Calculated properties

L12 Ni3Fe, +2.4% biaxial strain parallel to (001)
functional: HSE06
magnetic moment: 1.51 Bohr magnetons per atom
lab value: unstrained Ni3Fe (Cu3Au type, Pm-3m): saturation moment per atom 1.2 μB (ordered, approximate)

2H-WTe2, uniaxially strained by +1% along [0001]
functional: r2SCAN+rVV10
lowest zone-center optical phonon frequency (negative if imaginary): 19.87 cm⁻¹
average lattice thermal conductivity at 300 K: 17.44 W/(m K)
κph(300 K) perpendicular to the c axis: 25.26 W/(m K)
c-axis component of the lattice thermal conductivity tensor at 300 K: 1.815 W/(m K)
lattice thermal conductivity (κxx + κyy + κzz)/3 at 300 K with one isotope per element: 17.97 W/(m K)

Sc4Hf2AlInC2 [I4/mmm]
functional: HSE06
aggregate compressional wave velocity VP: 6.341 km s⁻¹
transverse sound velocity vt of the polycrystalline aggregate: 3.980 km s⁻¹
ΘD (elastic): 496.5 K

LaCuOTe [P4/nmm]
functional: r2SCAN+D3(BJ)-ATM
lowest zone-center optical phonon frequency (negative if imaginary): 21.43 cm⁻¹
average high-frequency dielectric constant: 8.048
n∞ (orientational average): 2.837

half-Heusler ZrIrAs [F-43m]
functional: PET-OMAD-S (machine-learned potential)
average volume per atom: 19.0 Å3/atom

fluorite-type PtSn2 [Fm-3m], +2% (111) biaxial strain, out-of-plane dimension fixed
functional: PET-OMAD-S (machine-learned potential)
remark: without LO-TO splitting
highest-frequency Γ mode without LO–TO splitting: 132 cm⁻¹

Al2CO [R-3m]
functional: PBEsol
electron effective mass: 0.28 mₑ

ScCoNi2B2 [Cccm]
functional: r2SCAN+rVV10
calculated energy band gap: 0.00 eV

CsRb2InBr4 [P2/m], +3.6% uniaxial deformation along [010], cell otherwise fixed
functional: r2SCAN+rVV10
calculated smallest direct gap: 3.551 eV

Sc2Se3 [R-3]
functional: r²SCAN
formation energy per atom: -1.97 eV atom⁻¹

Pb2Si3Ge3 [Cm]
functional: r²SCAN
mean interatomic distance between silicon and its 4 nearest neighbouring atoms: 2.510 Å
mean interatomic distance between germanium and its 4 nearest neighbouring atoms: 2.522 Å

CaLuZn4 [F-43m]
functional: LDA
formation energy per atom: -0.29 eV atom⁻¹

MgGa2Te4 [P-42m]
functional: DD-r2SCANH
calculated smallest direct gap: 1.680 eV

Mg2Zn3S2SeTe2 [Cm]
functional: PBEsol
remark: doubtful
average high-frequency dielectric constant: 6.542
n∞ (orientational average): 2.558

YCo2P2 [I4/mmm]
functional: PBEsol
bulk elastic modulus: 166 GPa

antiperovskite Mn3PtN [Pm-3m]
functional: r²SCAN
remark: not the ground state
average volume per atom: 12.6 Å3/atom
lab value: volume 12.53 Å³/atom (diffraction)